DFT results

Si₂CrMo₂N₅ (R3m); PBEsol (remark: not the ground state); density: 7.038 g/cm^3; mean nearest-neighbour distance: 1.966 Å; length of lattice vector a: 2.769 Å; c-axis lattice parameter: 39.46 Å; mean distance d_avg of the 6 nearest atoms from the Cr site: 2.111 Å
AlGaSeS (P3m1), +2.4% (0001) biaxial strain; HSE06@PBE; calculated minimum direct energy gap: 1.921 eV
LiCl (F4̄3m); PBE; volume: 21.0 Å^3/atom; vs experiment: LiCl (Fm-3m): volume = 17.00 Å³/atom (diffraction)
Zn₂CdMgO₄ (Amm2); PBEsol+D3(BJ); hole effective mass m_h* harmonically averaged over directions: 0.463 m0
Mg₃As₂ (P3̄m1), lattice fixed to that of Mg₃Sb₂; LDA (VWN); calculated band gap: 0.00 eV; vs experiment: unstrained Mg3As2 (cubic, Ia-3): band gap = 2.6 eV
Au4Pb2P3Sb (Cm); PBEsol; near-Fermi-level density of states (DOS, window half-width ≈ 0.2 eV): 0.349 states/eV per atom
Zn₃S₂Se (I4̄m2); r2SCAN; hole effective mass m_h* harmonically averaged over directions: 0.380 m0
H₂ZnSO₅ (P1̄), -1.2% (100) biaxial strain; r2SCAN; electron effective mass: 0.49 m0
CsHgBr3 (P63mc); PBEsol; calculated minimum direct energy gap: 1.581 eV; vs experiment: CsHgBr3 (trigonal noncentrosymmetric, P32): band gap = 3.0 eV (powder, UV-vis diffuse reflectance)
SnSiO4 (Cmmm); LDA; calculated minimum direct energy gap: 2.388 eV
KCdLuH6 (P3m1); r2SCAN (remark: doubtful); electron effective mass: 0.42 m0
α-GeS, +2% uniaxial strain parallel to [010]; rev-vdW-DF2; volume: 20.8 Å^3/atom; vs experiment: unstrained GeS (Pnma): volume = 20.48 Å³/atom (diffraction)
NiCuSrAs₂ (I4̄m2), +2.25% (110) biaxial strain; PBEsol; lattice strain Δd/d_0 of the (110) planes: -1.983 %
layered LiNiO2 (R-3m); PBE; length of lattice vector a: 2.895 Å; c-axis lattice parameter: 14.19 Å; density: 4.721 g/cm^3; mean nearest-neighbour distance: 2.012 Å; shortest interatomic distance involving Ni: 1.973 Å; vs experiment: a = 2.88, c = 14.2 Å (rhombohedral, hexagonal axes), density = 4.81 g/cm³ (rhombohedral CsCl2I type)
Co₃SeSn₂Te (R3m); PBEsol; near-Fermi-level density of states (DOS, window half-width ≈ 0.2 eV): 0.651 states/eV per atom; spin polarization near the Fermi level: 14.17 %; largest atomic spin magnetic moment: 0.221 μ_B
TaTiCSi (R3m); PET-OMat-S (machine-learned potential); G_VRH: 41.64 GPa; isotropic Young's modulus in the Voigt–Reuss–Hill (VRH) scheme: 115.6 GPa; c11: 251.1 GPa; c12: 120.1 GPa; c13: 134.1 GPa; c33: 283.3 GPa
TiZrCaSrO₆ (P4̄2c), +1% uniaxial strain parallel to [001]; PET-OMAD-S (machine-learned potential); elastic strain energy: 1.103 meV/atom; axial stress under uniaxial loading (tensile positive): 2.841 GPa
Mg₃SeTe₂ (P3m1); HSE06; calculated band gap: 2.65 eV
NiCoFe₂ (P4/mmm), -0.75% uniaxial strain parallel to [100]; rev-vdW-DF2; density of states at the Fermi level: 1.176 states/eV per atom; mean Fermi speed: 2.879 10⁵ m/s; spin polarization near the Fermi level: -30.15 %; largest atomic spin magnetic moment: 2.455 μ_B
Al6P5As (P3m1), on the lattice of Ga6P5As; PBEsol; calculated band gap: 1.13 eV
WMoSe4 (P-3m1); r2SCAN+rVV10; calculated band gap: 0.98 eV; vs experiment: Mo0.5W0.5Se2 (monolayer, P63/mmc): optical gap = 1.57 eV (monolayer, 300 K, photoluminescence)
AlB₂N₂P (Cm), -1% uniaxial strain parallel to [001]; PBE+D3(BJ) (remark: doubtful: the result may have an error that comes from the set-up or the analysis); maximum first-shell Al–neighbour separation r_max: 1.872 Å
4H-SiC (P63mc), +0.8% uniaxial strain along [1-100]; non-SCC DFTB (tight binding); volume: 10.6 Å^3/atom; vs experiment: unstrained SiC (R3m): volume = 10.33 Å³/atom (diffraction)
ScYN₂ (P4/mmm), +2% uniaxial strain parallel to [110]; LDA; elastic strain energy: 5.035 meV/atom; axial stress under uniaxial loading (tensile positive): 6.540 GPa
ZnMn₂Te₃ (P3̄m1), uniaxial strain ∥ [0001]: -1.5%, transverse dimensions constant; PBE; near-Fermi-level density of states (DOS, window half-width ≈ 0.2 eV): 0.450 states/eV per atom; spin polarization near the Fermi level: 8.43 %; largest atomic spin magnetic moment: 4.141 μ_B
AuTe2I (Pmma), -2% biaxial strain in the (001) plane; PBEsol; elastic strain energy: 4.796 meV/atom; average in-plane normal stress (+ tensile, − compressive): -1.265 GPa
SbTaN₂O (Fmmm); PBEsol; calculated minimum direct energy gap: 0.346 eV
ZnMgSe₂ (R3m), -0.75% (0001) biaxial strain; LDA; calculated minimum direct energy gap: 1.604 eV
Al₄CuRh (I422), +1% uniaxial strain parallel to [001]; PBEsol; length of lattice vector a: 5.982 Å; c-axis lattice parameter: 5.040 Å; density: 5.051 g/cm^3; mean nearest-neighbour distance: 2.550 Å; min. Al–1NN distance: 2.566 Å; maximum first-shell Al–neighbour separation r_max: 3.199 Å
GeSi₃ (Cm), +0.75% uniaxial strain parallel to [100]; PBEsol; maximum first-shell Si–neighbour separation r_max: 2.424 Å; ⟨ε_⊥⟩: -0.162 %
Sn₄PbTe₅ (I4/mmm), (100) plane strained biaxially by +3%, remaining dimensions unchanged; r2SCAN; elastic strain energy: 17.54 meV/atom; average in-plane normal stress (+ tensile, − compressive): 2.638 GPa
MgLiF₃ (Pm3̄m); r2SCAN; volume: 9.1 Å^3/atom